DFT (PBEsol) gives B3PAsSb (P3m1) (at 4 GPa) (remark: without LO-TO splitting) a highest phonon wavenumber at q = 0 (without LO–TO splitting) of 804 1/cm.
DFT (PBEsol) predicts that SrSnSe2 (R-3m) (remark: without LO-TO splitting) has a highest phonon wavenumber at q = 0 (without LO–TO splitting) of 149 1/cm.
DFT (PBEsol) gives SnHfSe (P4/nmm) a bulk elastic modulus of 108 GPa.
DFT (r2SCAN) predicts that ErBa2SbO6 (Fm-3m) has a density of states within about 0.2 eV of the Fermi energy of 0.754 states/eV per atom, a spin polarization P close to the Fermi level of -100 % and a maximum site-projected spin moment of 2.878 Bohr magnetons.
DFT (PBEsol) gives ScCeSi (I4/mmm) a ΔE_f of -0.51 eV atom⁻¹.
DFT (r2SCAN) gives Al3BP3Sb (Amm2) (remark: doubtful) a static relative permittivity of 10.4.
DFT (PBEsol) gives Ge6S2Se3Te (C2/m) a ΔE_f of -0.21 eV atom⁻¹.
DFT (r2SCAN) predicts that PbRh5 (R32) has a mean atomic volume of 15.1 Å³ per atom.
DFT (r2SCAN) gives GaScF6 (R-3) a ΔE_f of -3.59 eV atom⁻¹.
DFT (PBEsol) gives Sn3Ge2Si (Imm2) a bulk elastic modulus of 55 GPa.
PET-OMat-S (machine-learned potential) gives Na6S2Se (I4/mmm) an elastic modulus C44 of 14.05 GPa, an isotropic Poisson ratio (VRH) of 0.248, a polycrystalline longitudinal sound velocity of 4.546 km s⁻¹, a shear sound speed (polycrystalline) of 2.632 km s⁻¹ and a θ_D from the mean sound velocity of 298.9 K.
DFT (PBEsol) predicts that CaSr2Se3 (P-3m1) has a frequency of the lowest Γ-point optical mode (negative values denote imaginary frequencies) of 80.28 1/cm, a direction-averaged optical dielectric constant of 5.566, a direction-averaged lattice contribution to the thermal conductivity at 300 K of 7.752 W/(m·K), a phonon thermal conductivity κ_ph in the plane normal to c at 300 K of 7.756 W/(m·K), a c-axis phonon thermal conductivity κ_ph at T = 300 K of 7.744 W/(m·K) and a mean κ_lat of the monoisotopic crystal at T = 300 K of 8.116 W/(m·K).
DFT (r2SCAN) predicts that TiRuAl (Cmcm) has a crystallographic density D_x of 6.420 g/cc, a mean nearest-neighbour (NN) spacing of 2.585 Å, a unit cell dimension a of 4.103 Å, a lattice parameter b of 8.501 Å, a length of lattice vector c of 5.219 Å and an average Ti-site bond length (15 nearest neighbors) of 2.973 Å.
PET-OMat-S (machine-learned potential) gives YZr2N3 (P-3m1) an arithmetic mean of the Voigt and Reuss shear moduli of 139.7 GPa, a polycrystalline Young's modulus (Hill) of 341.3 GPa, an elastic modulus C11 of 378.9 GPa, an elastic modulus C12 of 107.6 GPa, an elastic modulus C13 of 121.4 GPa and an elastic modulus C33 of 378.6 GPa.
SevenNet-l3i5 (machine-learned potential) gives ZnMgSe2 (R3m) ((0001)-plane biaxial strain: -1.2%) a mean atomic volume of 25.0 Å³ per atom.
DFT (PBEsol) gives AlB3P2Bi2 (Cmm2) (remark: without LO-TO splitting) a highest phonon wavenumber at q = 0 (without LO–TO splitting) of 704 1/cm.
SG4 gives Cd3MgS2Se2 (R3m) a ΔE_f of -0.71 eV atom⁻¹.
DFT (PBEsol) gives PtPd5Fe2 (I4/mmm) a ΔE_f of -0.11 eV atom⁻¹.
hybrid DFT (HSE06) gives KTaAs2 (I-42d) (+0.8% biaxial strain in the (001) plane) (remark: without LO-TO splitting) a highest phonon wavenumber at q = 0 (without LO–TO splitting) of 303 1/cm.
hybrid DFT (HSE06) gives Fe2YMg2 (I4/mmm) a calculated E_g of 0.00 eV.
PET-OMAD-S (machine-learned potential) gives Zr3HfN4 (Pmmm) a ΔE_f of -1.97 eV atom⁻¹.
CHGNet 0.3.0 (machine-learned potential) predicts that NiCo2Ru2 (P2/m) ((001)-plane biaxial strain: -2%) has a frequency of the lowest Γ-point optical mode (negative values denote imaginary frequencies) of 15.48 1/cm.
DFT (LDA) gives Ta2CrCo (Fm-3m) a magnetization M of 0.22 Bohr magnetons per atom.
PET-MAD-S 1.6+D3(BJ) (machine-learned potential) predicts that rutile (TiO2) has a mean atomic volume of 10.3 Å³ per atom. When TiO2 (P42/mnm) is measured, the volume is 10.41 Å³/atom (diffraction).
DFT (r2SCAN) predicts that Cu3GeN (Pm-3m) (remark: without LO-TO splitting) has a highest phonon wavenumber at q = 0 (without LO–TO splitting) of 480 1/cm.
DFT (r2SCAN) gives Mg2Cd2SeS3 (C2) (remark: without LO-TO splitting) a highest phonon wavenumber at q = 0 (without LO–TO splitting) of 347 1/cm.
hybrid DFT (HSE06) gives NbZr3N4 (Pm-3m) a mean atomic volume of 11.5 Å³ per atom.
DD-PBE0 predicts that Ag6AsPS8 (Pm) (-1.6% uniaxial strain along [100]) has a calculated E_g of 1.79 eV.
r2SCAN+D3(BJ) gives AlGa3P3Sb (R3m) a direction-averaged hole mass m_h (harmonic mean) of 0.208 m0.
rVV10 predicts that Co4S3OCl4 (P3m1) has a calculated smallest valence-to-conduction band gap at the same k-point of 0.673 eV.
hybrid DFT (HSE06) predicts that Zr3IrCu2Zn3 (P-62m) has a density of states within about 0.2 eV of the Fermi energy of 0.575 states/eV per atom.
SevenNet-0 (machine-learned potential) gives Cu2Au4Ni (I4/mmm) a mean atomic volume of 16.5 Å³ per atom.